Calculations on ZrPd2O6 [P-31m] with r²SCAN yield a calculated E$_{g}$ (direct) of 1.531 eV. Calculations on CsPbBiI$_{6}$ [#149] with HISS yield a calculated E$_{g}$ (direct) of 3.679 eV. Calculations on Rb$_{5}$AuI$_{4}$ [#139] with HSE06 yield a calculated E$_{g}$ (direct) of 3.522 eV. Calculations on B$_{5}$N$_{2}$P$_{2}$As [#119] (at 5 gigapascals) with HSE06 yield a calculated E$_{g}$ (direct) of 1.049 eV. With evGW@r²SCAN, we obtain for CdZnTe2 [Pmm2] a calculated E$_{g}$ (direct) of 1.972 eV. Calculations on post-perovskite CaPtO$_{3}$ with AM05 yield a calculated E$_{g}$ (direct) of 1.288 eV. Calculations on CsZnBiF$_{6}$ [#149] ((10$\bar{1}$0) plane strained biaxially by -1%) with HSE06 yield a calculated E$_{g}$ (direct) of 6.178 eV. With HISS+SOC, we obtain for In$_{3}$AlP$_{4}$ [#121] ((100) plane strained biaxially by -0.8%) a calculated E$_{g}$ (direct) of 2.405 eV. Experimentally, In3AlP4 (alloy, P63mc) has a band gap of 2.05 eV (nanostructure, 300 K, cathodoluminescence). Calculations on MgCdH$_{2}$O$_{2}$F$_{2}$ [#6] with r²SCAN yield a calculated E$_{g}$ (direct) of 3.600 eV. With optB86b-vdW, we obtain for K2TaNbO6 [Imm2] (+1% biaxial strain in the (010) plane) a calculated E$_{g}$ (direct) of 2.238 eV. With HSE06+D3, we obtain for Mg$_{2}$BrI$_{3}$ [#6] (+3% strain applied along the [010] axis) a calculated E$_{g}$ (direct) of 4.453 eV, an elastic strain energy of 3.726 meV per atom and a uniaxial stress (tension positive) of 1.161 GPa. Calculations on InGa$_{2}$BP$_{4}$ [#160] ((0001) plane strained biaxially by -0.5%) with HISS yield a calculated E$_{g}$ (direct) of 1.295 eV, an elastic strain energy of 0.617 meV per atom and an average in-plane stress (σ$_{xx}$ + σ$_{yy}$)/2 (tensile > 0) of -1.047 GPa.